DFT results

EAM (force field) run on elemental tantalum (Ta) (Im-3m, cubic) finished: mean atomic volume = 18.0 Å³/atom [expt.: volume 18.01 Å³/atom (diffraction)]